Computed values

formula	symmetry	system	experiment	method	remark	result
L10 PtFe	P4/mmm	at p = 1.5 GPa	PtFe (P4/mmm): ordered moment 2.8 μB (for Fe, by neutron diffraction, on a bulk sample)	r²SCAN	-	mean density of states in a window of roughly ±0.4 eV centred on E_F 0.690 states/eV per atom; maximum atom-resolved spin moment 3.240 Bohr magnetons
ZrCoNiSi2	I-4m2	-	-	PET-OMat-S (machine-learned potential)	-	C44 94.46 GPa
Ti2SSe3	-	nanosheet	-	LDA	doubtful	electron work function 5.59 eV
CaMnF5	C2/c	-	-	PBE+U	-	maximum atom-resolved spin moment 3.810 Bohr magnetons